{"compound": "PdAgSi2", "space_group": "#63", "method": "DFT-PBE", "V/N [Å^3/atom]": 16.6}
{"compound": "GaNbCS", "space_group": "R3m", "method": "PET-OMat-S (machine-learned potential)", "elastic stiffness c44 [GPa]": 29.87, "Hill-averaged Poisson ratio": 0.249, "longitudinal sound speed in the polycrystalline material [km s⁻¹]": 5.390, "transverse sound velocity vt of the polycrystalline aggregate [km s⁻¹]": 3.115, "elastic Debye temperature θD [K]": 425.7}
{"compound": "Ni (nickel)", "space_group": "#225", "method": "RPBE", "DOS within ~0.2 eV of EF [states/eV per atom]": 1.748, "⟨vF⟩ [10⁵ m/s]": 2.766, "spin polarisation near the Fermi level [%]": -79.96, "maximum local spin moment [μB]": 0.662, "experiment": "ordered moment = 0.6 μB (fcc, for Ni, 0 K, neutron diffraction)"}
{"compound": "InAlSc3YAs6", "space_group": "#25", "method": "SevenNet-l3i5 (machine-learned potential)", "Voigt–Reuss–Hill shear modulus [GPa]": 29.46, "Hill-averaged Young's modulus [GPa]": 78.17}
{"compound": "CoCl2 (cobalt chloride)", "system": "atomically thin sheet, uniaxial ε = +4% along the shortest lattice translation", "method": "SevenNet-0 (machine-learned potential)", "energy relative to the unstrained structure [meV/atom]": 6.243, "uniaxial stress (tension positive) [N/m]": 1.371}
{"compound": "ordered SrHf0.5Zr0.5O3", "space_group": "#25", "system": "under 6 GPa pressure", "method": "PET-OMat-S (machine-learned potential)", "V/N [Å^3/atom]": 13.9}
{"compound": "Cu2AgPd", "space_group": "#123", "system": "(001)-plane biaxial strain: -1.5%", "method": "SevenNet-0 (machine-learned potential)", "V/N [Å^3/atom]": 14.2}
{"compound": "WTiO5", "space_group": "#38", "method": "DFT-PBEsol", "V/N [Å^3/atom]": 12.9}
{"compound": "SrK2H2Br2", "space_group": "#123", "method": "PBE+D3(BJ)", "harmonic mean of the directional hole effective masses [m_e]": 1.195}
{"compound": "WTaSe4", "space_group": "#187", "method": "LDA+SOC", "DOS within ~0.2 eV of EF [states/eV per atom]": 0.415}
{"compound": "WSSe", "system": "atomically thin sheet, biaxial in-plane strain ε = -1%", "method": "PBE+SOC", "remark": "doubtful", "valence band maximum below the vacuum level [eV]": 4.78}
{"compound": "Li3TaO4", "space_group": "Pmn21", "system": "+1% uniaxial strain along [001]", "method": "DFT-PBEsol", "V/N [Å^3/atom]": 11.2, "experiment": "unstrained Li3TaO4 (C2/c): volume = 9.43 Å³/atom (293 K, diffraction)"}
{"compound": "ordered In0.5Al0.5As", "space_group": "#31", "method": "GW (G₀W₀@PBE)", "calculated energy band gap [eV]": 1.28}
{"compound": "Sn6Mn6Hf", "space_group": "#191", "system": "ISPIN = 1", "method": "MS2", "remark": "doubtful", "DOS within ~0.4 eV of EF [states/eV per atom]": 1.210}
{"compound": "YNaAsBr", "space_group": "#123", "system": "(001)-plane biaxial strain: -2%", "method": "optB88-vdW", "remark": "doubtful", "DOS within ~0.2 eV of EF [states/eV per atom]": 0.030}
{"compound": "Sn2CuAg5", "space_group": "#25", "method": "PET-OMAD-S (machine-learned potential)", "ΔEf [eV/atom]": -0.01}
{"compound": "InAl2Sb3", "space_group": "P3m1", "method": "DFT-PBEsol", "ΔEf [eV/atom]": -0.08}
{"compound": "Sb2S2Te", "space_group": "I4/mmm", "method": "revTPSS", "calculated energy band gap [eV]": 0.00}
{"compound": "ordered In0.75Ga0.25Se", "space_group": "#8", "system": "+2.4% uniaxial deformation along [010]", "method": "PBE+D3(BJ)", "V/N [Å^3/atom]": 28.4}
{"compound": "GeAs2CS5", "space_group": "#156", "method": "rev-vdW-DF2", "DOS within ~0.2 eV of EF [states/eV per atom]": 0.455}
{"compound": "SrRuO3", "space_group": "I4/mcm", "system": "+1.6% biaxial strain in the (001) plane, other dimensions held", "method": "DFT-PBEsol", "magnetization M [μ_B/atom]": 0.33, "experiment": "unstrained SrRuO3 (perovskite): saturation moment per atom = 0.32 μB (approximate, ground state)"}
{"compound": "CdNiCl4", "space_group": "C2/m", "system": "-1.2% uniaxial strain along [010]", "method": "PBE0", "calculated energy band gap [eV]": 5.08}
{"compound": "ordered Mg0.5Zn0.5WO4", "space_group": "#3", "system": "(001)-plane biaxial strain: -2%", "method": "DFT-PBE", "largest Mg–ligand distance in the first coordination shell [angstrom]": 2.120, "out-of-plane strain ε⊥ for the (001) orientation [%]": 1.510}
{"compound": "TiSiC2", "space_group": "#186", "system": "-1.5% uniaxial deformation along [1-100]", "method": "DFT-PBE", "V/N [Å^3/atom]": 11.7}